Computed values

* Ta2CSeS [Cm]: HSE06+D3(BJ) V/N 15.5 Å³/atom
* Mg4SiGeO8 [I-4]: MVS (remark: doubtful) hole effective mass mh* harmonically averaged over directions 4.490 m_e
* VNbC [Cmmm]: DFT-r2SCAN mass density 6.833 g/cm^3, average nearest-neighbour interatomic distance 2.065 Å, a-axis length 6.669 Å, length of lattice vector b 7.385 Å, unit-cell edge length c 3.076 Å, average of the 3 shortest interatomic distances from the Nb site 2.168 Å
* Ga4Pt3Ba [P4/mmm]: DFT-HSE06 wavenumber of the lowest-lying optical phonon at the Brillouin zone centre (negative if imaginary) 51.95 cm-1
* InNiBa [P-6m2]: DFT (LDA) density of states within about 0.2 eV of the Fermi energy 0.839 states/eV per atom, ⟨vF⟩ 4.019 10⁵ m/s
* Pb2Au2La [I4/mmm]: HSEsol density of states within about 0.2 eV of the Fermi energy 0.233 states/eV per atom
* dicobalt boride [I4/mcm], -0.8% equibiaxial strain in (001): PBEsol+DMFT computed band gap 0.00 eV; vs lab value: unstrained Co2B (I4/mcm): band gap = 0 eV (a metal, no gap)
* MgSrO2 [P4/nmm]: rigid-ion Morse (force field) (remark: doubtful: the cell is unstable against strain in DFT) elastic stiffness coefficient c11 -113.8 GPa, elastic stiffness coefficient c12 371.1 GPa, elastic stiffness coefficient c13 34.70 GPa, elastic stiffness coefficient c33 166.8 GPa, elastic stiffness coefficient c44 27.29 GPa
* ZrPt3S5Te3 [P3m1]: r²SCAN+D3(BJ) (remark: without LO-TO splitting) highest-frequency Γ mode without LO–TO splitting 324 cm-1
* InCu2Sr2Si [P4mm], using the Sr2Ir2InSi cell parameters: r²SCAN+SOC computed band gap 0.00 eV
* InB4N2As3 [R3m]: DFT (LDA) computed band gap 0.00 eV
* KCN [Pmmn], +4.5% shear strain between [001] and [100]: DFT (LDA) strain energy 0.510 meV per atom, shear stress component 0.206 GPa
* Au5Pt [Cmmm]: SevenNet-l3i5 (machine-learned potential) ΔEf 0.04 eV atom⁻¹
* Cd3ZnS3Se [R3m]: DFT-PBEsol bulk modulus B 62 GPa
* WCoF6 [R-3]: DFT-PBEsol average nearest-neighbour interatomic distance 1.953 Å
* Ge5Si3C2 [R3m]: PET-MAD-S 1.6 (machine-learned potential) polycrystalline shear modulus in the Voigt-Reuss-Hill approximation 57.38 GPa, polycrystalline Young's modulus (Hill) 144.2 GPa, elastic stiffness coefficient c11 167.0 GPa, elastic stiffness coefficient c12 49.05 GPa, elastic stiffness coefficient c13 59.18 GPa, elastic stiffness coefficient c33 232.3 GPa
* V2B3 [Cmcm], -2% equibiaxial strain in (001): DFT-r2SCAN wavenumber of the lowest-lying optical phonon at the Brillouin zone centre (negative if imaginary) 205.3 cm-1
* Pb7Si3 [R3m]: DFT-HSE06 density of states within about 0.2 eV of the Fermi energy 0.322 states/eV per atom
* Sc3YO8 [Cm], -0.8% equibiaxial strain in (010): r²SCAN0 computed band gap 6.49 eV
* Al4GaN5 [I-4]: DFT-PBEsol (remark: doubtful) hole effective mass mh* harmonically averaged over directions 0.613 m_e
* TaV2Ga [P4/mmm]: DFT-PBEsol V/N 14.5 Å³/atom
* Al2GaScN4 [Pmm2], +1% equibiaxial strain in (001): DFT-PBEsol strain energy 1.393 meV per atom, average in-plane stress (σxx + σyy)/2 (tensile > 0) 1.894 GPa
* Pt3Ru2 [R-3m], +2.4% equibiaxial strain in (0001): DFT-r2SCAN a-axis length 2.790 Å, unit-cell edge length c 33.46 Å, mass density 17.39 g/cm^3, average nearest-neighbour interatomic distance 2.698 Å, shortest Pt–neighbor distance in the first coordination shell 2.755 Å, largest Pt–ligand distance in the first coordination shell 2.827 Å
* Ni2HfAs2 [P-3m1]: PET-OMat-S (machine-learned potential) V/N 16.1 Å³/atom
* NbScC2 [R-3m], using the TiNbC2 cell parameters: MS2 density of states within about 0.2 eV of the Fermi energy 0.138 states/eV per atom
* trigonal cesium bismuth bromide, +1.5% equibiaxial strain in (0001): PET-OMat-S (machine-learned potential) strain energy 0.925 meV per atom, average in-plane stress (σxx + σyy)/2 (tensile > 0) 0.233 GPa
* Cd3HgS2Se2 [R3m], +3% biaxial strain in the (10-10) plane: TASK computed band gap 1.09 eV
* CoHf4Si [I422]: PBEsol+DMFT largest long-lived d-shell local moment in the paramagnetic state 0.209 Bohr magnetons, instantaneous d-shell moment (maximum over sites) 1.454 Bohr magnetons, quasiparticle mass enhancement 1/Z 1.102
* Pt3NiTi4Ge4 [P-43m]: PET-OMAD-S (machine-learned potential) speed of sound (shear waves, polycrystal) 2.681 km/s, ΘD (elastic) 349.8 K
* Ag2BaO2 [I4_1/amd]: DFT-PBEsol (remark: without LO-TO splitting) highest-frequency Γ mode without LO–TO splitting 526 cm-1
* AlSiP [R3m]: LAK computed min. direct gap 2.673 eV
* LiRbS [F-43m]: DFT (LDA) V/N 27.5 Å³/atom; vs lab value: LiRbS (P4/nmm): volume = 23.67 Å³/atom (diffraction)